DFT results

Formula, Symmetry, System, Method, Remark, Result, experiment
As4AlGaN3P3, P3m1, -, PW91, -, density of states N(E) averaged over approximately EF ± 0.4 eV 0.217 states/eV per atom, -
Y-Co-Cu compound YCoCu, Imma, -, MACE-MPA-0 (machine-learned potential), -, ΔHf -0.15 eV/atom, -
ScAu2, I4/mmm, on the lattice of ScCu2, PBEsol, -, ⟨dNN⟩ 2.669 Å; mean bond length between the Au site and its 14 nearest neighbours 2.857 Å, -
β-Ge3N4, P63/m, "+3% strain along [0001], no Poisson relaxation", PBEsol0, -, calculated band gap Eg 3.85 eV, -
gadolinium platinum boride Gd3Pt7B2, R-3m, -, PBE+U, -, "calculated lowest unoccupied minus highest occupied band energy on the Brillouin-zone sampling grid (can exceed the band gap, 0 if smaller than 0.1 eV) 0.00 eV", -
Pd-Au-Sn compound PdAuSn8, C222, -, PBEsol, without LO-TO splitting, ω_max(Γ) 151 1/cm, -
lanthanum cadmium indium carbide La6CdInC2, P4/mmm, ε_biax = +0.8% in the (110) plane, PBEsol, -, density of states N(E) averaged over approximately EF ± 0.2 eV 1.013 states/eV per atom; elastic strain energy 1.137 meV/atom; average in-plane stress (tensile positive) 0.826 GPa, -
FeTeSe, Pmn21, ε_biax = -1% in the (001) plane, PBE, -, longest Se–neighbour distance in the first coordination sphere 2.744 Å; strain perpendicular to the (001) plane 0.335 %, -
Sn2PbSi5, Pm, -, PET-OMat-S (machine-learned potential), without LO-TO splitting, ω_max(Γ) 456 1/cm, -
GeGa2Te4, R-3m, lattice fixed to that of GeIn2Te4, LDA, -, density of states N(E) averaged over approximately EF ± 0.2 eV 0.621 states/eV per atom, -
Fe2PBr, R3m, -, PBEsol, -, net magnetization 0.82 μ_B/atom, -
indium scandium nitride InScN2, C2/m, -, PET-OMat-S (machine-learned potential), -, lowest optical phonon frequency at Γ (imaginary shown as negative) 120.1 1/cm, -
hexagonal-diamond Ge, P63/mmc, "+2.4% strain along [11-20], no Poisson relaxation", PBEsol, without LO-TO splitting, ω_max(Γ) 281 1/cm, "unstrained Ge (4-layer polytype, P63/mmc): highest zone-centre phonon = 299 cm⁻¹ (powder, Raman)"
gallium aluminum nitride Ga5AlN6, Cm, -, HSE06@PBE, -, calculated lowest direct band-gap energy E_dir 3.375 eV, -
Li2FeCoO4, C2/m, -, PBEsol, -, d_min(Co–any atom) 1.921 Å, -
SbFeO3, R3m, +0.75% uniaxial strain parallel to [0001], r²SCAN, -, avg. transverse strain εT -0.092 %, -
face-centered cubic Co, -, ε_biax = -1.2% in the (001) plane, PBEsol, -, average volume per atom 10.3 A^3/atom, unstrained Co (Fm-3m): volume = 11.17 Å³/atom (diffraction)
scandium gallium oxide ScGa3O6, Cm, -, PW91, -, electron effective mass m* 0.29 m_e, -
Ba2Bi, I4/mmm, +1% biaxial strain in the (001) plane, PET-OMAD-S (machine-learned potential), -, elastic strain energy 1.051 meV/atom; average in-plane stress (tensile positive) 0.387 GPa, -
ZrTiO4, P21/m, -, PBEsol, -, direction-averaged hole mass mh (harmonic mean) 2.005 m_e, -
Ti-Ta-Nb-Ru compound Ti2Ta2NbRu5, P4/mmm, -, PBEsol, -, average volume per atom 15.0 A^3/atom, -
AlInAsSb, Pmm2, ε_biax = -0.75% in the (100) plane, GW (G₀W₀@PBEsol), -, calculated band gap Eg 0.59 eV, -
Mg4HfN4, P-43m, -, PBEsol, -, direction-averaged hole mass mh (harmonic mean) 1.216 m_e; arithmetic mean of the Voigt and Reuss shear moduli 75.04 GPa; Young's modulus (Voigt–Reuss–Hill average) 190.4 GPa; elastic stiffness coefficient c11 244.1 GPa; elastic stiffness coefficient c12 83.95 GPa, -
cesium copper niobium selenide Cs2CuNbSe4, Fddd, -, PBEsol, -, length of lattice vector a 5.727 Å; unit cell dimension b 14.47 Å; length of lattice vector c 25.17 Å; ρ_calc 4.702 g/cm3; ⟨dNN⟩ 2.721 Å; shortest Se–neighbor distance in the first coordination shell 2.410 Å, "a = 5.804, b = 14.486, c = 25.418 Å (293 K, X-ray diffraction, on the paper's own axes)"